Computed values

Q: What does r²SCAN give for ThN (Pm-3m, no. 221)?
A: The net magnetization is 0.00 μ_B/atom.

Task: estimate the HSE06, with r²SCAN's spin-orbit correction result for CdBeSe2 (I-42d) (light: 450, lifetime: 1, gap: HSE06, bands: semilocal).
Answer: calculated cell absorber E_g 2.72 eV

Task: estimate the diffusion Monte Carlo on cohesion (with LDA's fixed nodes) result for MgSc2S4 (Fd-3m, no. 227).
Answer: DMC cohesive energy 5.01 eV per atom

Task: estimate the r²SCAN result for YCoIn2 (P2/m, no. 10) (remark: the magnetic order is undecided).
Answer: net magnetization 0.43 μ_B/atom

Q: What does r²SCAN give for Pt13Cu19 (Fm-3m, no. 225)?
A: The incompressibility is 206 GPa.

Q: What does r²SCAN give for Fe6CoGe (R-3m, no. 166)?
A: The shear modulus μ is 70 GPa and the Young's modulus is 185 GPa.

Task: estimate the r²SCAN result for ZrCoPd2 (P3m1, no. 156).
Answer: crystal density 10.02 g/cc, formation energy ΔE_cp relative to the most competing phases 89 meV/atom, cohesive energy E_c 5.20 eV per atom and density of states at the Fermi level 0.42 per eV per atom

Task: estimate the r²SCAN result for Ga4Si (P63/mmc, no. 194).
Answer: net magnetization 0.00 μ_B/atom

Task: estimate the r²SCAN result for Ta8Sn (P-3m1, no. 164).
Answer: crystal density 15.77 g/cc, cohesive energy E_c 7.43 eV per atom and density of states at the Fermi level 0.997 per eV per atom

Task: estimate the r²SCAN result for LiMn2In (F-43m, no. 216).
Answer: incompressibility 60 GPa

Task: estimate the r²SCAN+U result for NH4FeMo2O8 (Pnma).
Answer: highest magnetic moment on any atom 4.03 μB, saturation magnetic polarisation J_s 0.00 T and min(E_non-FM) − E_FM -3 meV per magnetic atom

Q: What does r²SCAN give for a (110)-oriented surface of Ta3W (P4/mmm, no. 123)?
A: The surface formation energy is 2.77 J m-2.

Task: estimate the r²SCAN result for La3Co2Pd18Si6 (Immm, no. 71) (remark: the magnetic order is undecided).
Answer: highest magnetic moment on any atom 1.83 μB, saturation magnetic polarisation J_s 0.00 T, magnitude of the spin polarisation of the Fermi-level density of states 0.00 % and min(E_non-FM) − E_FM -3 meV per magnetic atom

Q: What does r²SCAN+U give for MoPO4 (Imma, no. 74)?
A: The formation energy is -2.32 eV per atom.

Task: estimate the r²SCAN+rVV10 result for a (010)-oriented surface of As4Te4 (P21/c, no. 14).
Answer: surface formation energy 0.19 J m-2

Task: estimate the a photovoltaic cell's simulation (drift-diffusion, with HSE06's gap and AMSET on r²SCAN's bands) result for LiBaSr2Sc2GaAs2O5 (Imma, no. 74).
Answer: solar cell efficiency 6.3 %, J–V curve fill factor under solar irradiation 81 %, short-circuit photocurrent normalised to incident solar power 61 mA/W and V_oc under sunlight 1.27 V

Task: estimate the r²SCAN+U result for YMoO3 (R3c, no. 161).
Answer: highest magnetic moment on any atom 1.70 μB, saturation magnetic polarisation J_s 0.00 T and min(E_non-FM) − E_FM -48 meV per magnetic atom

Task: estimate the HSE06 with spin-orbit coupling result for Cd4SiAs2Te3 (C2, no. 5).
Answer: calculated VBM–CBM gap 1.11 eV

Task: estimate the r²SCAN+rVV10 result for SrCaAu2As2 (P-62m, no. 189).
Answer: crystal density 8.52 g/cc, formation energy ΔE_cp relative to the most competing phases 111 meV/atom, cohesive energy E_c 3.89 eV per atom and density of states at the Fermi level 0.02 per eV per atom

Task: estimate the r²SCAN result for the (100) surface of Ca3Al2Si3O12 (Ia-3d) (remark: may be polar).
Answer: surface formation energy 1.83 J m-2

Q: What does GGA-PBEsol give for rutile IrO2?
A: The volume is 10.5 A^3/atom.
As measured, it has a volume of 10.68 Å³/atom (diffraction).

Q: What does r²SCAN give for NiSnSb2 (Immm, no. 71)?
A: The volume is 23.9 A^3/atom.

Task: estimate the r²SCAN result for a (10-12)-oriented surface of SrRu2O6 (P-31m, no. 162).
Answer: surface formation energy 0.94 J m-2

Q: What does r²SCAN give for Ti4Mn5Al (P4/m)?
A: The highest magnetic moment on any atom is 3.03 μB, the saturation magnetic polarisation J_s is 0.69 T, the magnitude of the spin polarisation of the Fermi-level density of states is 36 % and the min(E_non-FM) − E_FM is 55 meV per magnetic atom.

Q: What does r²SCAN+U give for Cs2BiCu3F11 (Cm, no. 8)?
A: The formation energy ΔE_cp relative to the most competing phases is 35 meV/atom.

Q: What does PBEsol+DMFT at 600 K with a fixed double counting, paramagnetic give for Y4CoPd3Sb4 (P-43m, no. 215) (double counting: fixed, bands: pbesol, kelvin: 600)?
A: The calculated paramagnetic-phase band gap from dynamical mean-field theory is 0.0 eV, the m*/m_band (DMFT) is 1.62, the γ_DMFT per f.u. is 31.6 mJ/(mol K²), the largest screened local moment along one axis from paramagnetic DMFT is 0.66 μB and the maximum root-mean-square z component of the instantaneous local moment in DMFT is 1.44 μB.

Q: What does r²SCAN+DMFT at 600 K with a fixed double counting, paramagnetic give for LiNbFe2P2 (P21/m, no. 11) (double counting: fixed, bands: r2scan, kelvin: 600)?
A: The calculated paramagnetic-phase band gap from dynamical mean-field theory is 0.0 eV, the largest screened local moment along one axis from paramagnetic DMFT is 1.00 μB and the maximum root-mean-square z component of the instantaneous local moment in DMFT is 1.93 μB.

Task: estimate the r²SCAN result for Cs4RbAu4 (I4/m, no. 87).
Answer: formation energy -0.28 eV per atom

Q: What does HSE give for La3ScO6 (R-3, no. 148)?
A: The calculated VBM–CBM gap is 5.64 eV.

Task: estimate the r²SCAN result for LiCaAs (P-62m, no. 189).
Answer: net magnetization 0.00 μ_B/atom

Task: estimate the DFT (r²SCAN) result for BaFe2S4 (I422) (start: r²SCAN).
Answer: r²SCAN bandgap before the G₀W₀ correction 1.24 eV

Task: estimate the r²SCAN result for CoNi2B2 (C2/m, no. 12).
Answer: incompressibility 264 GPa